W2GaC (R3m, No. 160) was studied in DFT-HSE06 (remark: without LO-TO splitting), where its highest optical phonon frequency at Γ equals 695 cm⁻¹.

La2Al2Se (R-3m) was studied in DFT-HSE06, where its lowest q = 0 optical phonon frequency ν_opt (minus sign if imaginary) equals 99.14 cm⁻¹.

When unstrained CdS (P63mc) is measured, the thermal conductivity is 0.2 W/(cm K) (300 K). When unstrained CdS (greenockite, P63mc) is measured, the thermal conductivity is 14 W/(m K) (in the basal plane) and the thermal conductivity is 16 W/(m K) (along c). wurtzite CdS (-0.5% uniaxial strain parallel to [1-100]) was studied in DFT-r2SCAN, where its lowest q = 0 optical phonon frequency ν_opt (minus sign if imaginary) equals 41.61 cm⁻¹, its directionally averaged lattice thermal conductivity κL at 300 K equals 14.20 W m⁻¹ K⁻¹, its κL perpendicular to c at 300 K equals 13.99 W m⁻¹ K⁻¹, its c-axis component of the lattice thermal conductivity tensor at 300 K equals 14.63 W m⁻¹ K⁻¹ and its Tr(κL)/3 at 300 K with zero isotopic mass variance equals 14.95 W m⁻¹ K⁻¹.

Within MACE-MPA-0 (machine-learned potential), V4Ir (C2/m, No. 12) is found to have a lowest q = 0 optical phonon frequency ν_opt (minus sign if imaginary) of 110.4 cm⁻¹.

Within M11-L, hexagonal HfB2 is found to have a density of states N(E) averaged over approximately EF ± 0.4 eV of 0.103 states/eV per atom.

Within PET-OMat-S (machine-learned potential), ZrPtGe (P21/m) is found to have a ΔHf of -0.57 eV per atom.

InAl3PAs3 (Pmm2, No. 25) (P = 4 GPa) was studied in DFT-PBEsol (remark: doubtful), where its orientationally averaged electronic relative permittivity εr,∞ equals 9.807 and its direction-averaged n(0) equals 3.132.

Li2Nb2Se3S (P3m1, No. 156) (+3% [11-20] uniaxial strain, lateral dimensions fixed) was studied in DFT-PBEsol (remark: without LO-TO splitting), where its highest optical phonon frequency at Γ equals 404 cm⁻¹.

Rh (Fm-3m, No. 225) was studied in DFT (LDA), where its density of states N(E) averaged over approximately EF ± 0.4 eV equals 1.329 states/eV per atom.

Rh3CuAl4 (P4/mmm, No. 123) was studied in SevenNet-0 (machine-learned potential), where its bulk modulus B0 equals 168 GPa.

PtZn2Ga (P63/mmc) was studied in DFT-r2SCAN, where its density of states N(E) averaged over approximately EF ± 0.2 eV equals 0.210 states/eV per atom.

Within DFT-PBEsol, BaAlP2O8 (P-3m1, No. 164) is found to have an atomic volume of 13.4 Å3/atom.

γ′-GaSe (R-3m, No. 166) ((0001) plane strained biaxially by -4.5%, remaining dimensions unchanged) was studied in r2SCAN+D3(BJ), where its E_strain equals 45.35 meV atom⁻¹ and its mean in-plane stress σ∥ (positive = tensile) equals -7.129 GPa.

YPdAu4 (R3m, No. 160) was studied in LDA (VWN) (remark: doubtful: the average over energy may be far from the value at the Fermi level itself, and can even change the other way), where its density of states N(E) averaged over approximately EF ± 0.2 eV equals 0.482 states/eV per atom.

Ir4P4Te3S (R3, No. 146) was studied in DFT-HSE06, where its length of lattice vector a equals 8.367 Å, its c-axis lattice parameter equals 10.40 Å, its density equals 10.33 g/cc, its average nearest-neighbor distance equals 2.378 Å, its minimum first-shell distance around Ir equals 2.365 Å and its longest Ir–X distance (X = first-shell neighbor) equals 2.597 Å.

Within GFN1-xTB (tight binding), α-Sn (Fd-3m) (+1% biaxial strain in the (110) plane) is found to have a lowest q = 0 optical phonon frequency ν_opt (minus sign if imaginary) of 209.6 cm⁻¹.

Within DFT-PBEsol, K2BeO2 (I4/mmm, No. 139) (remark: without LO-TO splitting) is found to have a highest optical phonon frequency at Γ of 1435 cm⁻¹.

Within PET-MAD-S 1.6 (machine-learned potential), B3N2P (I-4m2, No. 119) (+0.75% isotropic strain within the (110) plane) is found to have a directionally averaged lattice thermal conductivity κL at 300 K of 141.6 W m⁻¹ K⁻¹, a κL perpendicular to c at 300 K of 165.7 W m⁻¹ K⁻¹ and a Tr(κL)/3 at 300 K with zero isotopic mass variance of 154.6 W m⁻¹ K⁻¹.

Experimentally, unstrained TiTe2 (P-3m1) has a band gap of 0 eV (metallic, no gap). Within r2SCAN+D3(BJ)-ATM, 1T-TiTe2 (P-3m1, No. 164) (+1.5% shear deformation between [1-100] and [11-20]) is found to have a theoretical bandgap of 0.00 eV.

Within HSE06+BSE, InAlO3 (R-3, No. 148) (same cell size and shape as GaAlO3) is found to have a refractive index n at 589 nm with electron-hole interaction of 1.961.

Within HISS, CoAl4 (R-3m, No. 166) is found to have a density of states N(E) averaged over approximately EF ± 0.2 eV of 0.256 states/eV per atom, a spin polarization near the Fermi level of -7.25 % and a largest local spin magnetic moment μ_spin of 1.742 Bohr magnetons.

Within DFT-HSE06, Sr3Y2Ag2O5Se2 (I4/mmm, No. 139) is found to have a theoretical bandgap of 2.13 eV.

Within MACE-MPA-0 (machine-learned potential), ZrSn7O16 (P1, No. 1) is found to have an atomic volume of 11.4 Å3/atom.

Within DFT-PBEsol, Au2AgZn (Cmmm) is found to have a VRH Poisson's ratio of 0.415, a speed of sound (longitudinal, polycrystalline) of 3.470 km s⁻¹, a transverse sound velocity vt of the polycrystalline aggregate of 1.324 km s⁻¹ and a Debye characteristic temperature from elastic data of 176.8 K.